RPBE predicts that tetragonal TlInSe2 (I4/mcm) has an average volume per atom of 32.5 Å3/atom. When it is measured, the volume is 27.77 Å³/atom (diffraction).

BLYP predicts that delta-MoN (P6_3mc) has an average volume per atom of 10.6 Å3/atom. As measured, MoN (P63mc) has a volume of 10.01 Å³/atom (diffraction).

rVV10 predicts that C15 Laves phase CeIr2 has an average volume per atom of 19.1 Å3/atom.

revPBE+D3 predicts that EuIn2As2 (P6_3/mmc) has an average volume per atom of 27.0 Å3/atom. Experiment gives it a volume of 27.42 Å³/atom (90 K, diffraction).

BLYP gives LuFe2O4 (R-3m) an average volume per atom of 12.7 Å3/atom. Experiment gives LuFe2O4 (R-3m) a volume of 12.34 Å³/atom (diffraction).

PET-MAD (a learned potential that was trained on r2SCAN), at its own relaxed structure and not DFT's gives Li2SiO3 (Cmc2_1) an average volume per atom of 9.7 Å3/atom. Experimentally, it has a volume of 9.83 Å³/atom (298 K, diffraction).

BEEF-vdW predicts that CeRh3 (Pm-3m) has an average volume per atom of 17.1 Å3/atom. When it is measured, the volume is 16.28 Å³/atom (diffraction).

GGA-PBEsol gives NaCl-type CaTe an average volume per atom of 31.2 Å3/atom. Experimentally, it has a volume of 31.93 Å³/atom (diffraction).